HSE gives a neutral Te antisite on the Ta site (Te_Ta) in K3TaSeTe3 (space group R3m) (32-atom supercell) a calculated widest gap near the Fermi level of 0.985 eV, a net spin moment of the cell of 1 μB and a largest spin moment on one atom of 0.189 μB.
HSE gives Mo-site Zn (Zn_Mo) in scheelite-type CaMoO4 (site fraction 1/4) (remark: doubtful) a calculated widest gap near the Fermi level of 3.005 eV. In experiments on undoped CaMoO4 (tetragonal scheelite, I41/a), the band gap is 3.79 eV (powder, UV-vis diffuse reflectance).
DSH+SOC predicts that a neutral Hf antisite on the Sn site (Hf_Sn) in ordered Hf0.5Zr0.5SnS4 (space group C2/m) (24-atom supercell) has a calculated widest gap near the Fermi level of 1.235 eV and a calculated gap between filled and empty levels of 1.235 eV.
TASK predicts that a neutral Ge vacancy defect (Vac_Ge) (site 6 of 7) in ordered Sn0.125Ge0.875Se0.125Te0.875 (space group P1) (32-atom supercell) has a calculated widest gap near the Fermi level of 0.309 eV and a calculated gap between filled and empty levels of 0.000 eV.
HSE gives Cu-site Pd (Pd_Cu) in Cu2CdGeS3Te (space group Cm) (site fraction 1/8) a calculated widest gap near the Fermi level of 0.647 eV and a calculated gap between filled and empty levels of 0.000 eV.
HSE gives Cu substituting for Bi in Bi4Si3O12 (space group I-43d) (1 in 8) a calculated widest gap near the Fermi level of 4.180 eV, a calculated gap between filled and empty levels of 1.061 eV, a net spin moment of the cell of 2 μB and a largest spin moment on one atom of 0.979 μB. Experiment gives undoped Bi4Si3O12 (I-43d) an optical gap of 4.35 eV (single crystal, transmission cut-off wavelength).
DFT-LDA gives H substituting for O (next to 1 Ge) in Bi2Ge3O9 (space group P63/m) (1 in 18) a calculated widest gap near the Fermi level of 2.178 eV and a calculated gap between filled and empty levels of 0.194 eV.
MS1 predicts that a neutral In vacancy defect (Vac_In) (site 3 of 3) in KIn5S8 (space group C2/m) (28-atom supercell) (remark: doubtful: the cell, or its vacuum, may be too small for this result) has a calculated widest gap near the Fermi level of 1.402 eV and a calculated gap between filled and empty levels of 0.402 eV.
HSE gives Ga substituting for Si in Ba2SiSe4 (space group Ama2) (1 in 4) a calculated widest gap near the Fermi level of 3.438 eV and a calculated gap between filled and empty levels of 0.000 eV.
GGA-PBEsol predicts that Y-site Ba (Ba_Y) in 3R delafossite YCuO2 (site fraction 1/7) has a calculated widest gap near the Fermi level of 2.712 eV and a calculated gap between filled and empty levels of 0.000 eV. Measurements on undoped YCuO2 (phase not stated) find an optical gap of 3.5 eV.
r²SCAN predicts that a neutral Mg vacancy in Mg2Ga3AlO8 (space group C2/m) (28-atom cell) has a calculated widest gap near the Fermi level of 2.819 eV and a calculated gap between filled and empty levels of 0.000 eV.
CAM-B3LYP gives Si-site Al (Al_Si) in InSiS3 (space group P-31m) (site fraction 1/6) a calculated widest gap near the Fermi level of 3.586 eV, a calculated gap between filled and empty levels of 3.586 eV, a net spin moment of the cell of 1 μB and a largest spin moment on one atom of 0.157 μB.
r²SCAN gives As-site Se (Se_As) in K4BeAs2 (space group R-3m) (site fraction 1/8) a calculated widest gap near the Fermi level of 1.062 eV and a calculated gap between filled and empty levels of 0.000 eV.
HSE06+D3(BJ) gives a neutral Sn vacancy defect (Vac_Sn) (site 1 of 3) in HfSn3S4Se4 (space group P3m1) (36-atom supercell) a calculated widest gap near the Fermi level of 1.412 eV and a calculated gap between filled and empty levels of 1.412 eV.
evGW@r2SCAN predicts that a neutral O vacancy (next to 4 Li and 2 Ru) in Li3RuO4 (space group P2/c) (32-atom cell) has a calculated widest gap near the Fermi level of 2.755 eV and a calculated gap between filled and empty levels of 2.755 eV.
HSE12 gives ordered Hf0.5Ti0.5O2 (space group Pnc2) a calculated widest gap near the Fermi level of 5.385 eV and a calculated gap between filled and empty levels of 5.385 eV. Experiment gives Hf0.5Ti0.5O2 (orthorhombic, Pbcn) an optical gap of 3.42 eV (film, as deposited, indirect allowed transition, XPS Hf:Ti 0.48:0.52, optical absorption).
DD-PBE0 predicts that a neutral B vacancy in Ba2PbB6O12 (space group R-3) (42-atom cell) has a calculated widest gap near the Fermi level of 4.069 eV, a calculated gap between filled and empty levels of 4.069 eV, a net spin moment of the cell of 1 μB and a largest spin moment on one atom of 0.594 μB.
BLYP gives monoclinic Y2O3 a calculated widest gap near the Fermi level of 4.151 eV and a calculated gap between filled and empty levels of 4.151 eV. Experimentally, Y2O3 (Ia-3) has a band gap of 5.6 eV (approximate).
GW (G0W0@r2SCAN) predicts that O-site S (S_O) in SrHOBr (space group C2/m) (site fraction 1/8) has a calculated widest gap near the Fermi level of 6.234 eV and a calculated gap between filled and empty levels of 6.234 eV.
DD-RSH-CAM predicts that Cd substituting for V in MgV2O5 (space group Cmcm) (8.33% Cd) (remark: doubtful) has a calculated widest gap near the Fermi level of 2.330 eV.
HSE predicts that Zn3Al2Sn3N8 (space group P-4) has a calculated widest gap near the Fermi level of 1.824 eV and a calculated gap between filled and empty levels of 1.824 eV.
DD-r2SCANH gives S substituting for Br in Fr4ClBr3 (space group Pm-3m) (1 in 12) (remark: doubtful) a calculated widest gap near the Fermi level of 4.349 eV.
r²SCAN gives hexagonal GeSb4Te7 (space group P-3m1) a calculated widest gap near the Fermi level of 0.254 eV and a calculated gap between filled and empty levels of 0.254 eV. Experimentally, GeSb4Te7 (amorphous) has an optical gap of 0.5 eV (film, optical transmission).
GGA-PBEsol gives Ge-site In (In_Ge) in YMnGeO5 (space group P-1) (site fraction 1/4) (remark: doubtful) a calculated widest gap near the Fermi level of 0.583 eV.